AgCrO<sub>3</sub>F in C2/m, No. 12, point defect P<sub>O</sub> (1-fold site), 1 out of 12 by DD-RSH-CAM (remark: doubtful: the cells may be in different spin or electronic states, so their differences needn't come from the stated change) → calculated maximum gap around the Fermi energy 2.114 eV, calculated energy separation between the highest filled and lowest empty states 2.114 eV, maximum local spin moment 1.356 Bohr magnetons
SrCa<sub>2</sub>YSe<sub>4</sub> in P2/m, No. 10, point defect v<sub>Y</sub><sup>0</sup>, 32-atom simulation cell by rSCAN → DOS near E<sub>F</sub> (about ±0.4 eV) 0.156 states/eV per atom
Cd2HgZnTe4 in P-42m, neutral Te interstitial, 32-atom cell by DFT-r2SCAN → calculated maximum gap around the Fermi energy 0.597 eV, calculated energy separation between the highest filled and lowest empty states 0.597 eV
Li2WO4 in R-3 by DFT-PBEsol → volume per atom 13.6 A^3/atom; vs experiment: volume = 13.61 Å³/atom (diffraction)
Ag<sub>8</sub>Zn<sub>2</sub>Ga, (001) slab, ~12 Å thick, indexed on the ordered crystal's axes by DFT (LDA) → E<sub>vac</sub> − E<sub>F</sub> 4.53 eV
LaBiTe in Pnma, No. 62 by DFT-PBEsol (remark: without LO-TO splitting) → highest optical phonon frequency at Γ 144 cm⁻¹
RuCu<sub>3</sub>Ni<sub>5</sub> in Imm2, No. 44 by DFT-PBEsol → DOS near E<sub>F</sub> (about ±0.4 eV) 1.276 states/eV per atom, spin polarization P close to the Fermi level -22.61 %, Hill-averaged shear modulus G<sub>H</sub> 85.30 GPa, isotropic Young's modulus in the Voigt–Reuss–Hill (VRH) scheme 225.8 GPa, maximum phonon frequency at Γ (simulation cell) 266.1 cm⁻¹, maximum local spin moment 1.069 Bohr magnetons
Ta<sub>3</sub>MoSi<sub>2</sub>(1 1 0) surface in Fmm2, No. 42, 8.7 Å thick film by DFT-HSE06 → E<sub>vac</sub> − E<sub>F</sub> 3.95 eV